Simulation summary

compound, symmetry, case, method, remark, result, observed
SnGe2SiO8, P3, at 5 GPa, DFT (PBE), -, computed smallest direct gap 3.193 eV, -
klockmannite CuSe, P63/mmc, -2% uniaxial strain along [0001], PET-OMAD-S (machine-learned potential), -, "energy relative to the unstrained cell 2.958 meV/atom; uniaxial stress, positive in tension -2.537 GPa", -
NiAs-type NbS, P6_3/mmc, -, DFT-LDA, doubtful: it includes the strain energy of another functional's geometry, energy relative to the P-6m2 structure 375.1 meV/atom, -
monoclinic ordered Ge0.75Si0.25, Cm, -, HSE06@PBE, -, computed band gap 0.86 eV, -
hexagonal BaMnO3, P6_3mc, -, DFT (PBEsol), not the ground state, formation energy -2.35 eV/atom, -
monoclinic Ta3Hf2CrSb2, Pm, -, DFT (PBE), -, density 13.15 g/cm³; mean distance to the nearest neighbour 2.714 Å; lattice constant a 5.240 Å; lattice constant b 5.356 Å; lattice constant c 5.378 Å; β of the conventional cell 90.03 °, -
tetragonal Sr2TiPbO6, P4/mmm, -, DFT (PBE), -, lowest optical phonon at the zone centre (negative if imaginary) -263.7 cm⁻¹, -
hexagonal SiC, P-6m2, -, DFT (PBEsol), -, volume 9.0 Å³/atom, SiC (R3m): volume 10.33 Å³/atom (diffraction)
tetragonal CeAg2Ge2, I4/mmm, -, LDA (VWN), -, magnetic moment 0.16 μB/atom, "saturation moment per atom 0.32 μB (in a saturating field, along a, 2 K, SQUID magnetisation at 70 kOe along [100])"
Co5Ru3, P-6m2, -, PET-OMat-S (machine-learned potential), -, lowest optical phonon at the zone centre (negative if imaginary) 56.72 cm⁻¹, -
hexagonal NiCoIn, P6_3/mmc, -, WC, -, density of states within about 0.2 eV of the Fermi level 1.281 states/eV per atom; spin polarisation near the Fermi level -47.89 %; largest spin moment on one atom 0.778 μB, -
orthorhombic ZrNbP, Pnma, under biaxial strain of +2.4% in the (001) plane, DFT (PBEsol), -, "density of states within about 0.4 eV of the Fermi level 0.444 states/eV per atom; energy relative to the unstrained cell 21.25 meV/atom; mean in-plane stress, positive in tension 8.371 GPa", -
tetragonal BaCaOSe, P4/mmm, at a pressure of 4.5 GPa, DFT (PBE), -, volume 23.7 Å³/atom, -
orthorhombic ordered Sn0.75Ge0.25O2, Cmmm, "under uniaxial strain of -3% in the [001] direction, other dimensions fixed", DFT (PBE), -, computed band gap 1.06 eV, -
rhombohedral NaTaO3, R3c, -, DFT (PBEsol), -, density 7.058 g/cm³; mean distance to the nearest neighbour 2.039 Å; lattice constant a 5.492 Å; lattice constant c 13.61 Å; mean distance from the Na site to its 6 nearest neighbours 2.537 Å, "NaTaO3 (perovskite type, Pnma): density 7.119 g/cm³ (X-ray cell volume)"
orthorhombic Fe2RuPd, Pmmm, in the Fe2CoPd lattice, DFT (PBEsol), -, density of states within about 0.2 eV of the Fermi level 1.122 states/eV per atom; mean Fermi velocity 2.681 10⁵ m/s; spin polarisation near the Fermi level -4.20 %; largest spin moment on one atom 2.093 μB, -
delta-WN, P-6m2, under biaxial strain of -3% in the (0001) plane, PET-MAD-S 1.6 (machine-learned potential), -, "energy relative to the unstrained cell 38.29 meV/atom; mean in-plane stress, positive in tension -22.09 GPa", -
trigonal Cs2TiF6, P-3m1, -, r2SCAN meta-GGA, -, lattice constant a 6.206 Å; lattice constant c 4.954 Å; density 4.298 g/cm³; mean distance to the nearest neighbour 2.163 Å, "a = 6.15, c = 4.96 Å (hexagonal, X-ray diffraction), density 4.1 g/cm³"
monoclinic W3Ta, P2/m, in the W3Mo lattice, DFT (PBE), -, mean distance to the nearest neighbour 2.746 Å; mean distance from the Ta site to its 8 nearest neighbours 2.755 Å, -
LaIr3, R-3m, +3% uniaxial strain along [1-100], r2SCAN+rVV10, -, computed band gap 0.00 eV, "unstrained LaIr3 (R-3m): band gap 0 eV (a metal, no gap)"
cubic MgSnAl4O8, F-43m, -, SevenNet-l3i5 (machine-learned potential), without LO-TO splitting, highest zone-center phonon 696 cm-1, -
trigonal ordered Hg0.5Cd0.5S0.5Te0.5, P3m1, [11-20] axis strained uniaxially by +0.75%, DFT (PBEsol), -, lowest optical phonon at the zone centre (negative if imaginary) 23.51 cm⁻¹, -
Pt3Te2, -, "free-standing 2D crystal, under an in-plane biaxial strain of +2%", PBEsol+SOC, doubtful, density of states within about 0.2 eV of the Fermi level 0.392 states/eV per atom, -
cubic SrRuO3, Pm-3m, at 12 GPa, HSE06 hybrid DFT, not the ground state, largest spin moment on one atom 1.375 μB, "SrRuO3 (Pnma) at ambient pressure: ordered moment 1.4 μB (for Ru, neutron powder diffraction)"
monoclinic ordered Ga0.2Al0.8As, Cm, [001] axis strained uniaxially by -3%, DFT (PBEsol), doubtful, electron effective mass 0.31 m_e, -
orthorhombic NiAuSn8, C222, [001] axis strained uniaxially by +3%, r2SCAN meta-GGA, -, density of states within about 0.2 eV of the Fermi level 0.398 states/eV per atom, -
monoclinic ordered ZnS0.75Se0.25, Pm, -, DFT (PBEsol), -, volume 20.0 Å³/atom, -
Ag2PdBr4, P4/mmm, -, PET-OMat-S (machine-learned potential), -, volume 27.2 Å³/atom, -
ZrTiSi2, Pmn21, -, DFT (PBEsol), -, volume 15.9 Å³/atom, -
trigonal MoVS2Se2, P3m1, under biaxial strain of +3% in the (0001) plane, PBE+D3(BJ), "doubtful: the average over energy may be far from the value at the Fermi level itself, and can even change the other way", density of states within about 0.2 eV of the Fermi level 0.300 states/eV per atom; spin polarisation near the Fermi level -55.88 %, -
ordered Cd0.5Zn0.5F2, -, free-standing 2D crystal, DFT (PBEsol), -, ionization potential 8.76 eV, -
MgZnCu, Imma, +2.4% uniaxial strain along [100], PBE+D3(BJ), -, "density of states within about 0.2 eV of the Fermi level 0.235 states/eV per atom; uniaxial stress, positive in tension 3.551 GPa", -